{"formula": "fcc Au", "experimental value": "volume 16.88 Å³/atom (293 K, diffraction)", "xc": "DFT (r2SCAN)", "cell volume per atom [Å³/atom]": 17.6}
{"formula": "orthorhombic InSb (indium antimonide)", "sg": "No. 59", "case": "-1.5% [100] uniaxial strain", "experimental value": "unstrained InSb (F-43m): volume 33.85 Å³/atom (diffraction)", "xc": "PET-OMAD-S (machine-learned potential)", "cell volume per atom [Å³/atom]": 26.5}
{"formula": "trigonal WTaSe₂Te₂", "sg": "No. 156", "xc": "PBE+D3(BJ)", "cell volume per atom [Å³/atom]": 22.6}
{"formula": "BaReO3", "sg": "P63/mmc", "xc": "DFT-PBEsol", "cell volume per atom [Å³/atom]": 14.9}
{"formula": "monoclinic CoPdGe₂ (cobalt palladium germanide)", "sg": "No. 4", "case": "ε_biax = -3% in the (001) plane", "xc": "SevenNet-l3i5 (machine-learned potential)", "cell volume per atom [Å³/atom]": 14.5}
{"formula": "La2Zr2O7", "sg": "Fd-3m", "experimental value": "volume 14.35 Å³/atom (diffraction)", "xc": "DFT-PBE", "cell volume per atom [Å³/atom]": 14.6}
{"formula": "rhombohedral Mg₂LaTaO₆ (magnesium lanthanum tantalum oxide)", "sg": "No. 148", "case": "ε_biax = +1% in the (0001) plane", "xc": "DFT-PBEsol", "cell volume per atom [Å³/atom]": 12.9}
{"formula": "face-centered cubic Cu", "experimental value": "volume 11.50 Å³/atom (diffraction)", "xc": "DFT-PBEsol", "cell volume per atom [Å³/atom]": 11.5}